Computed values

MACE-MPA-0 (machine-learned potential) predicts that orthorhombic ordered Hf0.5Zr0.5B2 (Immm) has a shear modulus (Hill average) of 222.0 GPa, a Young's modulus (Hill average) of 513.3 GPa, a Poisson's ratio (Hill average) of 0.156, a longitudinal speed of sound in a polycrystal of 8.017 km/s, a transverse speed of sound in a polycrystal of 5.118 km/s and an elastic Debye temperature of 771.7 K. In experiments on Hf0.5Zr0.5B2 (alloy, P6/mmm), the Young's modulus is 528.2 GPa (98% dense, micro-indentation).